Simulation summary

According to DFT (r2SCAN), orthorhombic Mn2Pd3 (space group #63) has a largest atomic moment of 4.13 μB, a magnetisation of 0.00 T, a size of the spin polarisation at Fermi level of 0.00 % and a lead of parallel spins over the best other order of -163 meV per magnetic atom. Experiment gives Mn2Pd3 (phase not stated) an ordered moment of 4.3 μB (for Mn, neutron diffraction).
According to hybrid DFT (HSE06), monoclinic K2CoPt2S4 (space group #12) has a largest atomic moment of 1.06 μB, a magnetisation of 0.00 T and a lead of parallel spins over the best other order of -7 meV per magnetic atom.
According to r²SCAN+U, Li2WTcO6 (space group R3) has a largest atomic moment of 1.57 μB, a magnetisation of 0.00 T and a lead of parallel spins over the best other order of -55.5 meV per magnetic atom.
According to DFT (r2SCAN), hexagonal ThCo2H6 (space group #191) has a largest atomic moment of 0.87 μB, a magnetisation of 0.00 T, a size of the spin polarisation at Fermi level of 0.00 % and a lead of parallel spins over the best other order of -19 meV per magnetic atom.
At the DFT (r2SCAN) level, Cu2Sb-type MnAlGe (space group #129) shows a largest atomic moment of 2.56 μB, a magnetisation of 0.62 T, a size of the spin polarisation at Fermi level of 45 % and a lead of parallel spins over the best other order of 24 meV per magnetic atom. Measurements on MnAlGe (P4/nmm) find an ordered moment of 1.7 μB (Cu2Sb type, for Mn, M(I) site) and a saturation magnetisation of 0.36 T.
At the DFT (r2SCAN) level, melilite-type Gd2Be2GeO7 (remark: the magnetic order is undecided) shows a largest atomic moment of 6.87 μB, a magnetisation of 0.00 T and a lead of parallel spins over the best other order of -1 meV per magnetic atom.
According to DFT (r2SCAN), tetragonal Ti5In4Ga (space group #123) has a largest atomic moment of 0.91 μB, a magnetisation of 0.00 T, a size of the spin polarisation at Fermi level of 0.00 % and a lead of parallel spins over the best other order of -7 meV per magnetic atom.
At the DFT (r2SCAN) level, tetragonal Co2Al (space group #123) shows a largest atomic moment of 2.17 μB, a magnetisation of 0.85 T, a size of the spin polarisation at Fermi level of 40 % and a lead of parallel spins over the best other order of 23 meV per magnetic atom.
At the DFT (r2SCAN) level, monoclinic Sr3FeO6 (space group #14) (remark: the magnetic order is undecided) shows a largest atomic moment of 2.35 μB and a magnetisation of 0.33 T.
At the DFT (r2SCAN) level, gamma′-Ni3Al (space group #221) shows a largest atomic moment of 0.36 μB, a magnetisation of 0.24 T, a size of the spin polarisation at Fermi level of 60 % and a lead of parallel spins over the best other order of 27 meV per magnetic atom. In experiments on it, the ordered moment is 0.075 μB (cubic Cu3Au type (L1_2), for Ni, magnetisation) and the saturation moment per atom is 0.0563 μB (magnetization measurement).
At the r²SCAN+rVV10 level, PdSbO4 (space group Cmmm) shows a largest atomic moment of 0.48 μB, a magnetisation of 0.00 T, a size of the spin polarisation at Fermi level of 0.00 % and a lead of parallel spins over the best other order of -18 meV per magnetic atom.
At the DFT (r2SCAN) level, VMn2B4 (space group Immm) shows a largest atomic moment of 2.28 μB, a magnetisation of 0.93 T, a size of the spin polarisation at Fermi level of 20 % and a lead of parallel spins over the best other order of 60 meV per magnetic atom.
According to r²SCAN+U, orthorhombic CoOF (space group #31) has a largest atomic moment of 2.82 μB and a magnetisation of 0.00 T.
According to DFT (r2SCAN), orthorhombic LuMnSn2 (space group #55) (remark: the magnetic order is undecided) has a largest atomic moment of 3.76 μB, a magnetisation of 0.00 T, a size of the spin polarisation at Fermi level of 0.00 % and a lead of parallel spins over the best other order of -2 meV per magnetic atom.
At the DFT (r2SCAN) level, cubic HfNi5 (space group #216) shows a largest atomic moment of 0.64 μB, a magnetisation of 0.24 T, a size of the spin polarisation at Fermi level of 59 % and a lead of parallel spins over the best other order of 51 meV per magnetic atom.
At the DFT (r2SCAN) level, CaNdNiO4 (space group I4mm) (remark: 4f moments left out) shows a largest atomic moment of 0.93 μB, a magnetisation of 0.00 T, a size of the spin polarisation at Fermi level of 0.00 % and a lead of parallel spins over the best other order of -5 meV per magnetic atom.
According to r²SCAN+U, monoclinic Mg3FeO4 (space group #12) has a largest atomic moment of 3.41 μB, a magnetisation of 0.00 T and a lead of parallel spins over the best other order of -4 meV per magnetic atom.
At the r²SCAN+U level, tetragonal Rb2MnF5 (space group #123) shows a largest atomic moment of 3.28 μB, a magnetisation of 0.00 T and a lead of parallel spins over the best other order of -44 meV per magnetic atom. Measurements on Rb2MnF5 (P4/mmm) find an ordered moment of 3.3 μB (for Mn, give or take 0.1, by neutron diffraction, on a powder).
According to r²SCAN+rVV10, CuVP2S6 (space group P1) has a largest atomic moment of 1.73 μB, a magnetisation of 0.12 T and a lead of parallel spins over the best other order of 3.3 meV per magnetic atom.
According to DFT (r2SCAN), rhombohedral LaGdO2 (space group #166) has a largest atomic moment of 6.86 μB, a magnetisation of 0.00 T, a size of the spin polarisation at Fermi level of 0.00 % and a lead of parallel spins over the best other order of -8 meV per magnetic atom.
At the r²SCAN+rVV10 level, triclinic Gd3NCl6 (space group #2) (remark: the magnetic order is undecided) shows a largest atomic moment of 6.85 μB, a magnetisation of 0.00 T and a lead of parallel spins over the best other order of -2 meV per magnetic atom.
According to r²SCAN+rVV10, BaMnSe3 (space group C2/c) has a largest atomic moment of 3.17 μB, a magnetisation of 0.00 T and a lead of parallel spins over the best other order of -27 meV per magnetic atom.
At the r²SCAN+U level, orthorhombic K2MnO4 (space group #62) (remark: the magnetic order is undecided) shows a largest atomic moment of 0.81 μB, a magnetisation of 0.10 T and a lead of parallel spins over the best other order of 0.0 meV per magnetic atom.
At the DFT (r2SCAN) level, trigonal Mn2Co3Al (space group #164) (remark: the magnetic order is undecided) shows a largest atomic moment of 2.91 μB, a magnetisation of 1.37 T, a size of the spin polarisation at Fermi level of 86 % and a lead of parallel spins over the best other order of 1 meV per magnetic atom.
According to r²SCAN+U, perovskite Mn2CrSbO6 has a largest atomic moment of 4.21 μB, a magnetisation of 0.00 T and a lead of parallel spins over the best other order of -20 meV per magnetic atom. In the lab, Mn2CrSbO6 (P21/c) shows an ordered moment of 4.8 μB (for Mn, 2 K, neutron powder diffraction).
According to DFT (r2SCAN), monoclinic Ti2S3 (space group #12) (remark: the magnetic order is undecided) has a largest atomic moment of 0.23 μB, a magnetisation of 0.00 T, a size of the spin polarisation at Fermi level of 0.00 % and a lead of parallel spins over the best other order of -2 meV per magnetic atom.
According to r²SCAN+U, orthorhombic NaGdTiO4 (space group #57) has a largest atomic moment of 6.83 μB, a magnetisation of 0.00 T and a lead of parallel spins over the best other order of -3 meV per magnetic atom.
At the DFT-PBEsol level, cubic Mo4Co2C (space group #227) (remark: the magnetic order is undecided) shows a largest atomic moment of 0.22 μB, a magnetisation of 0.06 T, a size of the spin polarisation at Fermi level of 23 % and a lead of parallel spins over the best other order of 1 meV per magnetic atom.
According to DFT (r2SCAN), triclinic Fe7Al12 (space group #2) has a largest atomic moment of 2.40 μB, a magnetisation of 0.00 T, a size of the spin polarisation at Fermi level of 0.00 % and a lead of parallel spins over the best other order of -7 meV per magnetic atom.
At the r²SCAN+rVV10 level, tetragonal VTe (space group #129) shows a largest atomic moment of 1.75 μB, a magnetisation of 0.00 T and a lead of parallel spins over the best other order of -113 meV per magnetic atom.
At the DFT (r2SCAN) level, tetragonal MnGa3 (space group #136) shows a largest atomic moment of 2.08 μB, a magnetisation of 0.00 T, a size of the spin polarisation at Fermi level of 0.00 % and a lead of parallel spins over the best other order of -39.5 meV per magnetic atom.
According to DFT (r2SCAN), spinel LiTi2O4 (space group Fd-3m) (remark: the magnetic order is undecided) has a largest atomic moment of 0.20 μB, a magnetisation of 0.09 T, a size of the spin polarisation at Fermi level of 23 % and a lead of parallel spins over the best other order of 4 meV per magnetic atom.